Compound	Symmetry	System	Method	Remark	Top optical phonon [cm⁻¹]	measured
orthorhombic zinc metavanadate	Amm2, No. 38	at 2 GPa	r²SCAN+D3(BJ)	without LO-TO splitting	1079	ZnV2O6 (C2/m) at ambient pressure: highest zone-centre phonon = 914 cm⁻¹ (powder, Raman)